Crystal	Space group	Method	Volume [Å³/atom]	lab value
ZrNbGaC	P-6m2	r²SCAN	15.6	-
MgPt₅P	P4/mmm	r²SCAN	15.2	-
α-Ga2O3	R-3c	r²SCAN	9.6	Ga2O3 (C2/m): volume = 10.44 Å³/atom (273 K, diffraction)
LuMgPd₂	P4/mmm	r²SCAN	18.0	-
Y3SnB	Pm-3m	r2SCAN+rVV10	25.1	-
Y₂POF	P-3m1	r2SCAN+rVV10	17.1	-
Zr₃NiIr₂Bi₃	Imm2	r²SCAN	21.8	-
Ba2CaB6O12	R-3	HSE06	12.7	volume = 12.48 Å³/atom (diffraction)
YIn2	P63/mmc	r²SCAN	25.2	-
K₂PbGeI₆	Pc	r²SCAN	42.7	-
NaLaW₂O₆	Fm-3m	r²SCAN	12.3	-
Hg2NI	Fd-3m	r2SCAN+rVV10	26.4	-
BaIBr	Pnma	r2SCAN+rVV10	36.9	-
MgGaF₃	R3m	r2SCAN+rVV10	12.7	-
ZrCl₃	P6₃/mcm	PBE	34.4	ZrCl3 (C2/m): volume = 40.84 Å³/atom (diffraction)
K₂MoO₃S	C2/m	r2SCAN+rVV10	19.8	-
CaCuO₃	Pm-3m	PBEsol	10.5	-
double perovskite Sr₂ScTaO₆	P2₁/c	r²SCAN	13.1	-
NaNbTeS	P2₁/m	r²SCAN	22.0	-
perovskite KMgH₃	-	r2SCAN+rVV10	12.6	volume = 13.04 Å³/atom (diffraction)
MnFeO3	P-1	r2SCAN+U	10.2	-
GeSe	Cmc21	r2SCAN+rVV10	22.8	GeSe (Pnma): volume = 22.57 Å³/atom (diffraction)
Lu(TeO₃)F	P2₁/m	r²SCAN	16.8	-
PdAu₂	I4/mmm	r²SCAN	16.7	-